Formula & Symmetry & Case & Method & Remark & Result & experiment \\
\hline
In3Al3As3N2Sb & Cm & - & DFT-r2SCAN & - & volume 21.3 Å³/atom & - \\
TiSnS4 & #164 & biaxial ε∥ = +1.5%, (0001) plane & r2SCAN+D3(BJ) & - & theoretical smallest direct gap 0.746 eV & - \\
Ba5Sr3Au4 & Cm & - & DFT-r2SCAN & doubtful & energy of mixing from Ba2Au and Sr2Au in the P-3m1 structure 3.555 meV/atom & - \\
hexagonal chromium disilicide & - & - & DFT-PBEsol & - & volume 11.6 Å³/atom & volume 12.02 Å³/atom (diffraction) \\
magnetite (ferrosoferric oxide) & - & under an applied pressure of 15 GPa & DFT-r2SCAN & - & lattice constant a 8.269 Å; density 5.441 g/cm³; mean distance to the nearest neighbour 1.918 Å; shortest distance from O to its first shell of neighbours 1.878 Å; longest distance from O to its first shell of neighbours 2.018 Å; change in volume -6.328 % & Fe3O4 (Fd-3m) at ambient pressure: a = 8.396 Å; Fe3O4 (inverse spinel, Fd-3m) at ambient pressure: density 5.2 g/cm³ \\
La2InTe & #123 & - & DFT-r2SCAN & - & resistivity times mean free path, ρλ (in the basal plane) 22.86 10⁻¹⁶ Ω m²; resistivity times mean free path, ρλ (along c) 19.37 10⁻¹⁶ Ω m² & - \\
nickel monosilicide & #59 & shear strain of +3.38% between the [001] and [010] directions & DFT-HSE06 & - & density of states within about 0.2 eV of the Fermi level 0.204 states/eV per atom; mean Fermi velocity 7.455 10⁵ m/s; energy relative to the unstrained cell 5.478 meV/atom; shear stress 4.621 GPa & - \\
Al2MoVN4 & #156 & - & DFT-PBEsol & - & lowest optical phonon at the zone centre (negative if imaginary) 54.87 cm⁻¹ & - \\
Li4ZrS4 & #121 & - & DFT-PBEsol & - & elastic Debye temperature 298.6 K & - \\
BN & Fmm2 & +2% biaxial strain in the (010) plane, other dimensions held & rMGGAC & - & theoretical smallest direct gap 5.455 eV & BN (hexagonal (h-BN), P63/mmc): smallest direct gap 6.4 eV (film, 300 K, photocurrent spectroscopy) \\
wolframite-type magnesium molybdate & - & biaxial ε∥ = -1.2%, (001) plane & HISS & - & theoretical smallest direct gap 4.671 eV & MgMoO4 (C2/m): optical gap 4.97 eV (the energy at which the edge's Urbach tails converge, from 100 to 500 K, by optical absorption, on a single crystal) \\
barium monoxide & #194 & - & vdW-DF2 & - & lowest optical phonon at the zone centre (negative if imaginary) 87.22 cm⁻¹ & - \\
Hf2CTe & #166 & - & PET-MAD-S 1.6 (machine-learned potential) & without LO-TO splitting & highest zone-center phonon 541 cm-1 & - \\
Ti3Mg2 & #166 & -2.4% biaxial strain parallel to (0001), zero out-of-plane strain & DFT-PBEsol & - & lowest optical phonon at the zone centre (negative if imaginary) 162.9 cm⁻¹ & - \\
manganese monophosphide & #63 & - & SCAN+rVV10 & - & density of states within about 0.2 eV of the Fermi level 0.632 states/eV per atom; mean Fermi velocity 2.044 10⁵ m/s & - \\
NbIrPb & #216 & - & DFT (LDA) & - & volume 20.2 Å³/atom & - \\